Computed values

[r2SCAN+rVV10] ordered WS0.75Se1.25 (Pm), +3.6% [010]/[001] shear strain (remark: doubtful): mean electron mass = 0.47 electron masses
[PET-MAD-S 1.6 (machine-learned potential)] A15 Ti3Ir (remark: without LO-TO splitting): top optical phonon = 314 cm⁻¹
[revPBE+D3(BJ)] ordered MgGe0.5Si0.5N2 (Pc): mean electron mass = 0.32 electron masses
[PET-OMAD-S+D3(BJ) (machine-learned potential)] O3-NaCoO2, uniaxial [1-100] strain of +2.4%: volume = 9.2 Å³ per atom
[MACE-MPA-0+D3(BJ) (machine-learned potential)] Ge3Si3N8 (C2), -3% biaxial strain in the (100) plane: volume = 10.2 Å³ per atom
[PET-MAD-S 1.6 (machine-learned potential)] Al2NAs (Pmn21), +2% uniaxial strain along [100]: volume = 15.6 Å³ per atom
[PET-OMat-S+D3(BJ) (machine-learned potential)] rock-salt NaF (Fm-3m), -2% biaxial strain in the (111) plane: energy relative to the unstrained cell = 3.073 meV/atom, mean in-plane stress, positive in tension = -2.029 GPa
[DFT-PBE] Ag1 B2 Co1 (Amm2): lattice constant a = 3.000 Å, lattice constant b = 3.107 Å, lattice constant c = 8.865 Å, density = 7.573 g/cm³, mean distance to the nearest neighbour = 1.921 Å
[PET-OMat-S (machine-learned potential)] Ta2As3P (Cm), +1% uniaxial strain along [001]: lowest optical phonon at the zone centre (negative if imaginary) = 121.4 cm⁻¹
[PBE+U] F7 O2 Rb3 V2 (C2/c): energy of formation = -3.01 eV per atom
[DFT-PBEsol] ordered Zr0.25Ti0.75Si (Pmmm), uniaxial [100] strain of +1%: volume = 15.0 Å³ per atom
[DFT-r2SCAN] S2 Ti1 (P6_3/mmc) (remark: doubtful): density of states within about 0.2 eV of the Fermi level = 0.178 states/eV per atom
[DFT-PBEsol] cubic TbH2, -2.25% biaxial strain parallel to (111), zero out-of-plane strain (remark: not the ground state; doubtful: the cells may differ in a second way, such as a distortion that only some of them made, so their differences needn't come from the stated change): density of states within about 0.2 eV of the Fermi level = 3.263 states/eV per atom
[rVV10] ordered In0.8Al0.2P (Imm2), -0.8% biaxial strain parallel to (100): hole mass (harmonic mean over directions) = 0.156 m_e
[DFT (LDA)] γ-GaSe (R3m), +1.2% biaxial strain in the (0001) plane: mean electron mass = 0.08 electron masses [measured: unstrained GaSe (phase not stated): electron mass = 1.6 m_e (along c, indirect-gap conduction band minimum)]
[r2SCAN+rVV10] 2H-WSSe (P63mc), +4.5% shear strain between [1-100] and [11-20]: theoretical smallest direct gap = 1.790 eV [measured: WSSe (alloy, P63/mmc): optical gap = 1.77 eV (1 layer, micro-photoluminescence peak)]
[DFT-HSE06] ordered AlAs0.25Sb0.75 (Amm2): theoretical band gap = 1.14 eV
[DFT-PBEsol] Li3La (Fm-3m): volume = 25.4 Å³ per atom
[DFT (LDA)] ordered HgSe0.5Te0.5 (R3m), +3% biaxial strain parallel to (10-10), zero out-of-plane strain: energy relative to the unstrained cell = 18.28 meV/atom, mean in-plane stress, positive in tension = 2.952 GPa
[DFT-r2SCAN] ordered Ge0.75Si0.25 (P-6m2): energy of formation = 0.03 eV per atom
[DFT (LDA)] ordered Sc0.5In0.5N (P4/mmm): volume = 11.7 Å³ per atom
[DFT-r2SCAN] ordered TiV2Ta0.5Nb0.5Si4 (Amm2) (remark: doubtful: it relaxed to a cell whose proportions differ from the given one's by over 8%): density of states within about 0.4 eV of the Fermi level = 0.585 states/eV per atom
[DFT-PBEsol] Fe2P (Fm-3m): density = 6.917 g/cm³, mean distance to the nearest neighbour = 2.232 Å, lattice constant a = 5.155 Å, mean distance from the Fe site to its 4 nearest neighbours = 2.232 Å [measured: Fe2P (P-62m): density = 6.9 g/cm³ (X-ray)]
[PBE+U] Mn2 O6 Rb3 V1 (P-1): lattice constant a = 6.557 Å, lattice constant b = 8.046 Å, lattice constant c = 8.661 Å